DFT results

formula; space group; case; theory; result; experimental value
YAcS3; Pnma; -; DFT (r2SCAN); volume per atom 25.2 Å³ per atom; -
Ba1 Mn4 O8; I4/m; -; DFT (r2SCAN); "maximum local moment m_max 2.93 μB; saturation magnetisation μ_0M_s 0.00 T; abs((N_↑ − N_↓)/(N_↑ + N_↓)) at EF 0.0 %; min(E_non-FM) − EFM -6 meV per magnetic atom"; -
Co3 Nb2 W2; P6/mmm; -; DFT (r2SCAN); "D_calc 12.23 g/cc; atomisation energy per atom 6.14 eV atom⁻¹; density of states at the Fermi energy 0.712 per eV per atom"; -
Ag2Mn3O8; C2/m; -; r2SCAN+U; "D_calc 5.70 g/cc; decomposition energy (negative if stable) 41 meV atom⁻¹; density of states at the Fermi energy 0.25 per eV per atom"; -
Al1 F2 H1; Ima2; -; DFT (r2SCAN); theoretical E_gap 6.01 eV; -
F6 Pb2 Zn1; Cmce; -; r2SCAN+rVV10; magnetic moment 0.00 μB/atom; -
F23 Mn8 Rb7; Amm2; -; r2SCAN+U; bulk modulus B 64 GPa; -
Au2 Ba1 Mg2; I4/mmm; -; DFT-PBE; volume per atom 25.8 Å³ per atom; -
Ba2 I1 P7; P21/m; -; DFT (r2SCAN); "D_calc 3.76 g/cc; decomposition energy (negative if stable) -27 meV atom⁻¹; atomisation energy per atom 3.78 eV atom⁻¹"; -
Gd1 Zn1; Pm-3m; -; DFT-PBE; volume per atom 23.4 Å³ per atom; volume = 23.68 Å³/atom (diffraction)
pseudo-hollandite RbCr5Se8; -; -; r2SCAN fit to orders, mean field; mean-field Curie temperature from energy mapping 283 K; -
Li2 O8 Rh3 Y1; R-3m; -; DFT (r2SCAN); "D_calc 5.39 g/cc; decomposition energy (negative if stable) 63 meV atom⁻¹; atomisation energy per atom 5.01 eV atom⁻¹; density of states at the Fermi energy 0.32 per eV per atom"; -
Ga1 Lu2 Ni2; Immm; -; DFT (r2SCAN); ΔHf -0.60 eV atom⁻¹; -
Ba1 Co1 H6 Ru1; Cc; -; DFT (r2SCAN); volume per atom 10.9 Å³ per atom; -
P3 V2 W15; Amm2; -; DFT (r2SCAN); volume per atom 15.2 Å³ per atom; -
As1 Li5 Se1; P4/mmm; -; DFT (r2SCAN); ΔHf -1.04 eV atom⁻¹; -
Br1 Ni1 O1; Pmmn; -; r2SCAN+rVV10; ΔHf -0.76 eV atom⁻¹; -
Mg2 P2 Zn1; P3m1; start: r²SCAN; G0W0 from r2SCAN; "G0W0-corrected r2SCAN minimum direct band gap 2.39 eV; Eg,dir − Eg (G0W0 on r2SCAN) 0.51 eV"; -
Br1 Lu1 S1; P4/nmm; -; r2SCAN+rVV10; "D_calc 5.92 g/cc; decomposition energy (negative if stable) 194 meV atom⁻¹; atomisation energy per atom 5.08 eV atom⁻¹"; Br1 Lu1 S1 (FeOCl type, Pmmn): density = 5.67 g/cm³ (X-ray density)
Ag1 Hg2 Te4 Tl1; I-42m; -; DFT (r2SCAN); ΔHf -0.18 eV atom⁻¹; -
ordered PbZr0.5Ti0.5O3; R3m; -; hybrid DFT (HSE06); theoretical E_gap 3.82 eV; -
Ba1 Cd1 S4 Si1; I-4; -; DFT (r2SCAN); ΔHf -1.33 eV atom⁻¹; -
Ba2 F5 Rb1; C2/c; -; PBE0; electronic band gap at the PBE0 level 7.98 eV; -
F8 Sn1 V1; Imm2; -; r2SCAN+rVV10; ΔHf -2.85 eV atom⁻¹; -